Calculated properties

* L10 FePt [P4/mmm], at 5 GPa: WC magnetic moment 1.64 μB/atom [measured: FePt (P4/mmm) at ambient pressure: net moment = 1.7 μB/atom]
* AlScAs₂ [Pnma, #62]: MACE-MPA-0 (machine-learned potential) lowest optical phonon at the zone centre (negative if imaginary) 53.33 cm⁻¹
* TaLaBa₂O₆ [Amm2, #38]: SevenNet-0 (machine-learned potential) volume 18.2 Å³/atom
* ordered Ta₀.₅Nb₀.₅Al₃ [C2/m, #12]: PBE density of states within about 0.2 eV of the Fermi level 0.130 states/eV per atom
* Pt3NiSi4 [Cmc21], -3% biaxial strain in the (001) plane: SevenNet-0 (machine-learned potential) volume 14.4 Å³/atom
* Ba3ZrTi2O9 [Amm2], +3% biaxial strain in the (100) plane: PBE longest distance from Ba to its first shell of neighbours 3.370 Å, strain normal to the (100) plane -1.972 %
* Cs3Rb [Fm-3m], -1% biaxial strain in the (111) plane: PBE volume 107.0 Å³/atom
* ordered Mg₀.₆Zn₀.₄O [I4/mmm, #139]: LDA calculated band gap 2.15 eV
* ordered Mg₀.₅Cd₀.₅Te [I4̄2d, #122], [001] axis strained by +3%, remaining dimensions unchanged: PBEsol static dielectric constant 9.9
* In4S3Se3 [R32], -3.6% biaxial strain in the (10-10) plane: PBE lattice constant c 17.73 Å, density 5.465 g/cm³, mean distance to the nearest neighbour 2.615 Å, shortest distance from Se to its first shell of neighbours 2.636 Å, longest distance from Se to its first shell of neighbours 2.906 Å, strain normal to the (10-10) plane 4.388 %
* SiO₂ (silicon(IV) oxide) [Pccn, #56], +1.6% equibiaxial strain in (100): HSE06@PBE calculated band gap 7.38 eV [measured: unstrained SiO2 (hexagonal, P3121): band gap = 8.9 eV (direct)]
* ordered Ga₀.₅Al₀.₅As [Cm, #8], +1% equibiaxial strain in (001): PET-OMat-S (machine-learned potential) energy relative to the unstrained cell 1.845 meV/atom, mean in-plane stress, positive in tension 1.223 GPa
* TiFeBiPbO₆ [Imm2, #44], +1% equibiaxial strain in (001): r²SCAN electron effective mass 1.49 m_e
* WS₂ (tungsten(IV) sulfide), two-dimensional (2D) nanosheet: PBEsol hole mass (harmonic mean over directions) 0.407 m_e, mean in-plane Young's modulus of the sheet 148.1 N/m
* ordered Ga₀.₈₇₅Al₀.₁₂₅Sb [P3m1, #156]: PET-OMAD-S (machine-learned potential) formation energy -0.12 eV/atom
* SrCaHfTaO6 [I-4]: PBE density of states within about 0.2 eV of the Fermi level 0.246 states/eV per atom
* ZnSnO2 [P4mm], at 1.5 GPa: vdW-DF-cx (remark: doubtful) hole mass (harmonic mean over directions) 0.749 m_e
* Zn₃BeS₄ [P3m1, #156], +2% equibiaxial strain in (112̄0): r²SCAN electron effective mass 0.23 m_e
* Se [P3121]: PBE+D3(BJ) lattice constant a 4.060 Å, lattice constant c 5.136 Å, density 5.367 g/cm³, mean distance to the nearest neighbour 2.445 Å, shortest distance from Se to another atom 2.445 Å [measured: a = 4.36, c = 4.95 Å (gray, 298 K), density = 4.79 g/cm³ (hexagonal (metallic))]
* ordered In₀.₂₅Ga₀.₂₅Sc₀.₅N [P3m1, #156], P3m1 site ordering, fraction of unlike pairs = 20%: PBEsol volume 13.7 Å³/atom
* AlN (aluminium nitride) [F4̄3m, #216], 3 GPa: PBE (remark: without LO-TO splitting) highest zone-center phonon 649 cm-1 [measured: AlN (F-43m): highest zone-centre phonon = 646 cm⁻¹ (film, infrared spectroscopic ellipsometry)]
* Zn2SSe [P3m1], -0.8% biaxial strain in the (0001) plane: LDA hole mass (harmonic mean over directions) 0.333 m_e
* ordered Ge₀.₇₅Si₀.₂₅ [P3m1, #156], [0001], [112̄0] shear strain component = +2.25%: Tersoff (force field) lowest optical phonon at the zone centre (negative if imaginary) 118.7 cm⁻¹
* Ge₂Si [I4̄m2, #119], +2% equibiaxial strain in (001): GW (G₀W₀@PBE) calculated smallest direct gap 0.621 eV